## Ge₅C (space group P6̄m2)
DFT (PBEsol) results
DOS within ~0.4 eV of E_F: 0.176 states/eV per atom

## YBiO₂S (space group P3m1)
hybrid DFT (HSE06) results
lattice parameter a: 3.858 Å
lattice constant c: 6.710 Å
crystal density: 6.948 g/cm3
mean NN distance: 2.405 Å

## TiGe₂ (space group I4/mmm)
SevenNet-0 (machine-learned potential) results
average volume per atom: 16.4 Å^3/atom
observed: TiGe2 (Fddd): volume = 15.97 Å³/atom (diffraction)

## VWO₅ (space group P4/n)
HISS results
largest atomic spin magnetic moment: 0.788 Bohr magnetons